Crystal, Symmetry, System, Theory, Remark, Result, measured
trigonal MgCd2O3, No. 164, -, GGA-PBEsol, -, volume 11.9 Å³/atom, -
corundum-type indium oxide(0001) surface, -, film 7.3 angstroms in thickness, PBEsol+D3(BJ), -, electron affinity 5.15 eV, In2O3 (Ia-3): electron affinity = 4.5 eV
tetragonal gallium phosphide (GaP), No. 119, "substitutional Al on the Ga site, (001)-oriented, in-plane biaxial strain of +2.4%, 1 of 16 sites doped", PET-OMat-S (machine-learned potential), -, substitution energy -0.41 eV, -
orthorhombic HfMoSi, No. 62, -, PET-OMat-S (machine-learned potential), -, volume 16.6 Å³/atom, -
tetragonal Si3C2Ge(1 0 0) surface, No. 119, film 6.5 angstroms in thickness, GGA-PBE, doubtful: it includes the strain energy of another functional's geometry, surface energy 1.18 J/m2, -
T′-La2CuO4, I4/mmm, "(100) surface, 9.9 Å film", GGA-PBEsol, -, mean distance to the nearest neighbour 2.135 Å; distance between the film's outermost nuclei 8.062 Å; shortest distance between two atoms 1.860 Å, -
tetragonal WMoN(1 1 0) surface, No. 109, film 6.0 angstroms in thickness, GGA-PBE, doubtful: it includes the strain energy of another functional's geometry, surface energy 2.72 J/m2, -
tetragonal In5P4Sb(1 0 0) surface, No. 119, film 6.4 angstroms in thickness, optB88-vdW, doubtful: it includes the strain energy of another functional's geometry, surface energy 0.68 J/m2, -
AlB2-type manganese diboride, No. 191, "neutral B-site vacancy, supercell of 24 atoms, under boron-rich conditions", revTPSS, doubtful: it includes the strain energy of another functional's geometry, formation energy 1.04 eV, -
orthorhombic tridymite (SiO2), C2221, "(110) surface, 4.4 Å film", HSE06@PBE, -, calculated band gap 7.40 eV, "SiO2 (P3221): optical gap = 8.5 eV (the onset of absorption, not the exciton's peak, at 80 K, by optical absorption, on a single crystal)"
InGa3Se3S, P3m1, -, SevenNet-0+D3(BJ) (machine-learned potential), -, elastic constant C44 7.12 GPa, -
rhombohedral indium (In), No. 166, "(10-10)-oriented surface, film 9.3 angstroms in thickness", GGA-PBE, -, work function 3.87 eV, In (I4/mmm): work function = 4.02 eV